Computed values

crystal & space group & case & experiment & method & remark & volume [Å³/atom] \\
\hline
ordered Mg$_{0.5}$Zn$_{0.5}$O & #12 & uniaxial strain ε = +1% along [001] & - & MACE-MPA-0 (machine-learned potential) & - & 10.0 \\
SnO$_{2}$ & #15 & - & SnO2 (P42/mnm): volume 11.92 Å³/atom (diffraction) & SevenNet-0 (machine-learned potential) & - & 16.7 \\
Cs$_{2}$PdC$_{2}$ & #164 & - & volume 29.02 Å³/atom (diffraction) & PET-OMAD-S+D3(BJ) (machine-learned potential) & - & 26.9 \\
HfNbCN & #156 & - & - & DFT-PBE & - & 11.6 \\
ZrTiSi$_{2}$O$_{8}$ & #1 & - & - & MACE-MPA-0 (machine-learned potential) & - & 20.6 \\
rock-salt MnO & - & - & volume 10.97 Å³/atom (diffraction) & DFT-PBEsol & not the ground state & 10.2 \\
ordered W$_{0.8}$Mo$_{0.2}$C & #8 & 10 GPa & - & PET-MAD-S 1.6 (machine-learned potential) & - & 10.2 \\
WMo & R-3m & at 6 GPa & - & DFT-PBEsol & - & 15.6 \\